Simulation summary

1. cubic Laves phase lanthanum dialuminide [Fd-3m], tin-on-aluminum substitution (SnAl), 1 out of 32: HSE06 electronic density of states near the Fermi level (within about 0.4 eV) 0.436 states/eV per atom
2. Sc4Co3Ga [P4/mmm]: PBEsol electronic density of states near the Fermi level (within about 0.4 eV) 0.546 states/eV per atom, spin polarization near the Fermi level 10.71 %, highest spin moment of any atom 0.419 μ_B
3. YZrSb [I4/mmm]: r2SCAN unit-cell parameter a 4.277 Å, c lattice constant 16.65 Å; vs expt.: a = 4.245 Å (powder X-ray diffraction)
4. orthorhombic NbSi2C3(010) surface [Imm2], 9.7 Å thin film: HSE06 electronic density of states near the Fermi level (within about 0.2 eV) 0.170 states/eV per atom
5. hexagonal V5BGe3 [P63/mcm], carbon-on-boron substitution (C_B), 1 out of 4: r2SCAN electronic density of states near the Fermi level (within about 0.4 eV) 0.738 states/eV per atom
6. orthorhombic Ni3SnSe4 [Amm2]: r2SCAN unit-cell parameter a 3.839 Å, length of lattice vector b 7.951 Å, c lattice constant 10.94 Å, ρ 6.071 g/cm³, mean nearest-neighbor separation 2.357 Å, average distance between Sn and its 4 nearest neighbours 2.613 Å
7. rhombohedral MgY3Zn4 [R-3m], neutral yttrium antisite on the magnesium site (YMg), 32-atom supercell: PBEsol electronic density of states near the Fermi level (within about 0.4 eV) 0.706 states/eV per atom
8. WTi2VC4, (11-20) film, about 8 Å thick: HSE06 vacuum work function 4.1 eV
9. rhombohedral BaB2GeO6 [R-3]: r2SCAN+D3(BJ) low-frequency dielectric constant 10
10. Bi2Pd [Fm-3m], neutral Pd vacancy, 24-atom cell: r2SCAN electronic density of states near the Fermi level (within about 0.4 eV) 0.394 states/eV per atom
11. monoclinic TlSbP2S6 [P21], selenium-on-sulfur substitution (SeS) (site 4 of 6), 1 out of 24: r2SCAN energy of substitution 0.3 eV
12. monoclinic ScBi2SbSe6 [Cm], 2D form, number of layers: 1: rVV10 (remark: doubtful) electron affinity 5.0 eV
13. gamma-lithium thiophosphate, nitrogen-on-sulfur substitution (NS) (site 2 of 3), 1 out of 16: revPBE0 (remark: doubtful) calculated largest energy gap near the Fermi level 2.346 eV
14. trigonal YPd2ZnGa2(11-20) surface [P-3m1], 8.5 Å thin film: mBEEF vacuum work function 4.4 eV
15. AuCu3-type UPb3 [Pm-3m], (111) surface, 10.9 Å film: LDA (VWN) (remark: not the ground state) calculated band gap 0.0 eV; vs expt.: bulk UPb3 (Pm-3m): band gap 0 eV (a metal, no gap)
16. NiGe [P4/nmm], (001) surface, 19.2 Å film: r2SCAN (remark: doubtful) electronic density of states near the Fermi level (within about 0.2 eV) 0.474 states/eV per atom